Calculated properties

* BaMn2P2 (space group I4/mmm): optB86b-vdW B_0 93 GPa
* tetragonal Li2B4O7 (space group I4_1cd, No. 110): rev-vdW-DF2 B_0 40 GPa
* cubic UO2 (space group Fm-3m, No. 225): r2SCAN+rVV10 B_0 204 GPa [experimental value: bulk modulus 209 GPa (from measured elastic constants)]
* Ca3Fe2Si3O12 (space group Ia-3d): revPBE B_0 125 GPa [experimental value: bulk modulus 158.8 GPa (andradite, 298 K)]
* pyrochlore Y2Ti2O7: vdW-DF-cx B_0 198 GPa [experimental value: bulk modulus 204 GPa (high-pressure X-ray diffraction)]
* GdPdBi (space group F-43m): LDA B_0 94 GPa
* alpha-Sn: vdW-DF-cx B_0 41 GPa [experimental value: bulk modulus 42.5 GPa (semiconducting form)]
* cubic SrF2 (space group Fm-3m): vdW-DF2 B_0 66 GPa [experimental value: bulk modulus 69.87 GPa (fluorite, 300 K, adiabatic, ultrasonic pulse)]
* epsilon-FeSi (space group P2_13, No. 198): BLYP B_0 173 GPa [experimental value: bulk modulus 176 GPa (B20, single crystal, single-crystal X-ray diffraction)]
* chalcopyrite-type ZnGeP2: r2SCANh B_0 87 GPa [experimental value: bulk modulus 79 GPa (energy-dispersive x-ray diffraction in a diamond anvil cell)]
* orthorhombic Rb2CuCl4 (space group Cmce, No. 64): r2SCAN+rVV10 B_0 21 GPa
* europium iron garnet (Eu3Fe5O12): r2SCAN+U B_0 153 GPa [experimental value: bulk modulus 155 GPa (garnet, single crystal, 298 K, from single-crystal stiffnesses)]